DFT results

Calculations on Ir₇Ni₅ (Pmm2, No. 25) with N12 yield a mean density of states in a window of roughly ±0.4 eV centred on EF of 1.435 states/eV per atom.
Calculations on Co21NiPt2 (Immm) (at 1.5 GPa) with r²SCAN yield a mean density of states in a window of roughly ±0.4 eV centred on EF of 0.865 states/eV per atom, a spin polarization around the Fermi energy of -70.12 % and a highest spin magnetic moment among all atomic sites of 1.998 Bohr magnetons.
With HSE, we obtain for Nb₂MnIr₃ (Cmmm, No. 65) (magnetic configuration: parallel) a mean density of states in a window of roughly ±0.4 eV centred on EF of 0.433 states/eV per atom, a spin polarization around the Fermi energy of -36.89 % and a highest spin magnetic moment among all atomic sites of 3.580 Bohr magnetons.
Calculations on C₁₀H₁₄MgN₄O₈ (P1̄, No. 2) ((001) plane strained biaxially by +1.5%, remaining dimensions unchanged) with r2SCAN+D3(BJ) yield a calculated smallest valence-to-conduction band gap at the same k-point of 3.561 eV.
With rev-vdW-DF2, we obtain for bismuth bromide (P2₁/c, No. 14) an effective mass of electrons of 0.60 m₀.
Calculations on VSn3S3Se5 (Pm) with r2SCAN+rVV10 yield a formation enthalpy of -0.56 eV/atom.
Calculations on ZrRu₅Si₄ (P4/mmm, No. 123) ([001], [100] shear strain component = +2.25%) with HSE yield a mean density of states in a window of roughly ±0.2 eV centred on EF of 0.276 states/eV per atom, a strain energy of -0.394 meV atom⁻¹ and a shear stress component of 0.179 GPa.
With HSE, we obtain for wurtzite-stannite Cu2CdGeS4 (Pmn21) (+1.6% uniaxial strain along [001]) an a-axis lattice constant of 7.705 angstrom, a cell length b of 6.555 angstrom, a lattice parameter c of 6.419 angstrom, a calculated density of 4.511 g/cm3, an average nearest-neighbor distance of 2.296 angstrom and a shortest bond length from S to its first coordination sphere of 2.231 angstrom. When Cu2CdGeS4 (orthorhombic wurtzite-like, Pmn21) is measured, a = 7.702, b = 6.549, c = 6.293 Å (diffraction, on the paper's own axes). When unstrained Cu2CdGeS4 (orthorhombic, Pmn21) is measured, the density is 4.6 g/cm³ (from X-ray cell).
With r²SCAN, we obtain for CoCu2 (P-3m1) (+3% biaxial strain in the (0001) plane, other dimensions held) a magnetization M of 0.60 μB per atom.
With GGA-PBEsol, we obtain for In₂AsSb₂P₅ (I4̄m2, No. 119) (at the lattice parameters of In₂AsAl₂P₅) a mean density of states in a window of roughly ±0.2 eV centred on EF of 0.469 states/eV per atom.
With evGW0@PBEsol, we obtain for BaSrCu₂O₈ (P1, No. 1) a calculated energy band gap of 2.00 eV.
Calculations on CaMgHg₂Zn₃S₇ (Cm, No. 8) (at p = 1 GPa) with HSE yield a calculated energy band gap of 2.44 eV.
Calculations on strontium hafnium sulfide (I4/mcm, No. 140) with HSE yield an average volume per atom of 23.3 Å3/atom.
Calculations on CdIn2O4 (R3m) with r²SCAN yield an average volume per atom of 13.9 Å3/atom. Experiment gives CdIn2O4 (Fd-3m) a volume of 13.75 Å³/atom (diffraction).
With DFT-LDA, we obtain for gallium nitride (R3m, No. 160) (at the lattice parameters of AlN) a calculated energy band gap of 2.64 eV. In experiments on unstrained GaN (wurtzite, P63mc), the band gap is 3.4 eV (at Γ).
Calculations on rock-salt TaC (Fm-3m) (-3.6% biaxial strain in the (111) plane, other dimensions held) with rVV10 yield a mean density of states in a window of roughly ±0.2 eV centred on EF of 0.296 states/eV per atom, an average Fermi velocity of 9.924 10⁵ m/s, a strain energy of 75.76 meV atom⁻¹ and an average in-plane normal stress (+ tensile, − compressive) of -31.64 GPa.
Calculations on CrFe₅Cu₂ (I4/mmm, No. 139) with GGA-PBEsol (remark: doubtful) yield a compression modulus of 202 GPa.
With GGA-PBEsol, we obtain for InAl₂GaP₃As (Pm, No. 6) a calculated energy band gap of 1.31 eV.
Calculations on Hg₂MgSTe₂ (I4̄m2, No. 119) with PET-MAD-S 1.6 (machine-learned potential) yield a c44 of 11.20 GPa, a Hill-averaged Poisson ratio of 0.391, a longitudinal sound velocity vl (polycrystalline) of 2.946 km s⁻¹, a shear sound speed (polycrystalline) of 1.246 km s⁻¹ and a Debye characteristic temperature from elastic data of 132.7 K.
With r²SCAN, we obtain for NbWRuNi5 (Pmm2) a mean density of states in a window of roughly ±0.2 eV centred on EF of 1.202 states/eV per atom.
Calculations on In₃GaTeSe₂S (Cm, No. 8) (Cm ordered phase, 0% dissimilar pairs) with HSE06+D3 yield a calculated energy band gap of 1.35 eV.
Calculations on Zr4NbN4 (I4/m) with RPA@r2SCAN yield a formation enthalpy of -1.59 eV/atom.
With WC, we obtain for NaScPb₂O₆ (R3, No. 146) a calculated smallest valence-to-conduction band gap at the same k-point of 1.133 eV.
Calculations on Fe₃Co₃Pt₄ (P3m1, No. 156) with GGA-PBEsol yield a magnetization M of 1.41 μB per atom.